Calculated properties

Task: estimate the PET-MAD-S 1.6+D3(BJ) (machine-learned potential) result for BSiPN4 (space group R3) (+1.5% biaxial strain in the (10-10) plane).
Answer: volume 12 Å³/atom

Q: What does r2SCAN+D3(BJ) give for FrLiHgS2 (space group I-4m2)?
A: The volume is 26 Å³/atom.

Task: estimate the SCAN+rVV10 result for MgZn2S2Se (space group Imm2).
Answer: volume 21 Å³/atom

Task: estimate the DFT (r2SCAN) result for SrRuRhSi2 (space group I-4m2).
Answer: volume 18 Å³/atom

Task: estimate the MACE-MPA-0+D3(BJ) (machine-learned potential) result for AcScTeO6 (space group P312) (-2% uniaxial strain along [0001]).
Answer: volume 15 Å³/atom

Task: estimate the DFT (r2SCAN) result for Ga3Al2As4Sb (space group R3m).
Answer: volume 24 Å³/atom

Measurements on TiSe2 (P-3m1) find a volume of 21.80 Å³/atom (diffraction).
Q: What does MACE-MPA-0 (machine-learned potential) give for titanium diselenide (TiSe2) (space group Pbca)?
A: The volume is 20 Å³/atom.

In experiments on CdSO4 (Pmn21), the volume is 12.12 Å³/atom (diffraction).
Q: What does MS2 give for cadmium sulfate (CdSO4) (space group I-4)?
A: The volume is 18 Å³/atom.

When CaAuGe (Pnma) is measured, the volume is 20.76 Å³/atom (diffraction).
Q: What does GAM give for CaAuGe (space group P63/mmc) (remark: doubtful: it relaxed to a cell whose proportions differ from the given one's by over 8%)?
A: The volume is 23 Å³/atom.

Q: What does rev-vdW-DF2 give for InGeTe2 (space group R-3m) (+3% biaxial strain in the (0001) plane)?
A: The volume is 30 Å³/atom.

Task: estimate the r2SCAN+SOC result for Mg2BeCd3Te6 (space group P3m1).
Answer: volume 33 Å³/atom

Q: What does DFT (LDA) give for Cd2Zn3STe4 (space group R3m)?
A: The volume is 28 Å³/atom.